Within HSE06, galena (lead(II) sulfide) (No. 225) is found to have a calculated band gap E_g of 0.80 eV. As measured, it has a band gap of 0.41 eV (powder, diffuse reflectance).
Within HSE06+D3, TiCl2Br2 (No. 13) is found to have a calculated band gap E_g of 3.12 eV.
the Sc-Ti-Ni-Pt compound Sc3TiNiPt (No. 51) (2 + 2 superlattice) was studied in HSE06, where its calculated band gap E_g equals 0.00 eV.
Within MS-PBEl, the Y-Ag-Mg compound Y2AgMg (No. 225) is found to have a calculated band gap E_g of 0.00 eV.
rock-salt lead(II) selenide was studied in HSE06, where its calculated band gap E_g equals 0.81 eV. Experiment gives it a band gap of 0.27 eV (powder, diffuse reflectance).
macedonite (PTO) was studied in DD-PBE0, where its calculated band gap E_g equals 3.11 eV.
Within r2SCAN, the Ti-Ir-Rh compound TiIrRh (No. 13) (2 + 2 superlattice) is found to have a calculated band gap E_g of 0.00 eV.
tetragonal germania was studied in HSE06 (remark: doubtful: two programs disagree under PBEsol), where its calculated band gap E_g equals 3.85 eV. As measured, it has a band gap of 4.68 eV (rutile).